FeOCl-type TiNBr: theory against experiment

Volume: lab: 18.26 Å³/atom (diffraction) | calculated: vdW-DF-C09 17.58 Å³/atom; PET-OMAD-S+D3(BJ) (machine-learned potential) 17.02 Å³/atom; PET-MAD-S 1.6+D3(BJ) (machine-learned potential) 18.15 Å³/atom; PBE+D3(BJ) 18.07 Å³/atom; r2SCAN+D3(BJ) 18.18 Å³/atom; vdW-DF3-opt2 18.15 Å³/atom; r2SCAN+D4 18.45 Å³/atom; LDA 17.31 Å³/atom; r2SCAN+D3 18.19 Å³/atom; optB86b-vdW 18.31 Å³/atom; r2SCAN 19.02 Å³/atom; MACE-MPA-0+D3(BJ) (machine-learned potential) 18.03 Å³/atom; HSE06+D3 17.46 Å³/atom; PBE+D2 18.37 Å³/atom